| formula | space group | case | method | result | lab value |
|---|---|---|---|---|---|
| Zr5W3Re4Si6(231) | Amm2, No. 38 | - | r2SCAN | surface energy per unit area 2.54 J/m² | - |
| Zr4Pt2C3 | P-3m1 | - | r2SCAN | mean atomic volume 15.0 Å³/atom | - |
| PbGd8O13 | R-3m | - | r2SCAN | density ρ 8.68 g/cm³; E_hull (compound itself excluded from the hull) 51 meV per atom; cohesive energy 6.71 eV atom⁻¹ | - |
| TiFeOsSi(110) | F-43m, No. 216 | ISPIN = 1 | r2SCAN | vacuum work function 4.49 eV | - |
| IrSn2Ge | P2_1/c, No. 14 | - | r2SCAN | elastic shear modulus 46 GPa; elastic modulus (E) 116 GPa | - |
| BeCdZn2P8 | C2 | - | r²SCAN+rVV10 | ΔE_f -0.27 eV atom⁻¹ | - |
| Lu2O2Te | P21/m | - | PBEsol | net magnetic moment μ 0.00 μB per atom | - |
| Sc4Te4Se | C2/m | - | r²SCAN+rVV10 | density ρ 5.44 g/cm³; E_hull (compound itself excluded from the hull) 34 meV per atom; cohesive energy 4.78 eV atom⁻¹; density of states at the Fermi level 0.47 per eV per atom | - |
| Mg3HfTi5O3N6 | C2/m, No. 12 | - | r2SCAN | mean atomic volume 9.8 Å³/atom | - |
| MoHg7As7P6 | R3, No. 146 | - | r2SCAN | density ρ 6.76 g/cm³; E_hull (compound itself excluded from the hull) 216 meV per atom; cohesive energy 2.23 eV atom⁻¹ | - |
| Cs2AuH2 | P21/m | (20-1) surface | r²SCAN+rVV10 | surface energy per unit area 0.24 J/m² | - |
| ThMg35B72 | Cm, No. 8 | - | r2SCAN | ΔE_f -0.14 eV atom⁻¹ | - |
| MgZn2BeTe4 | Pc | - | r2SCAN | elastic shear modulus 23 GPa; elastic modulus (E) 60 GPa | - |
| Zr3Be4Bi2 | P-3m1, No. 164 | - | r²SCAN+rVV10 | net magnetic moment μ 0.00 μB per atom | - |
| TlCu(SO4)(OH) | P2_1/m, No. 11 | - | r²SCAN+U+rVV10 | mean atomic volume 12.5 Å³/atom | volume = 12.96 Å³/atom (diffraction) |
| Zr8N9 | P63/mmc | (0001) surface | r2SCAN | surface energy per unit area 0.43 J/m² | - |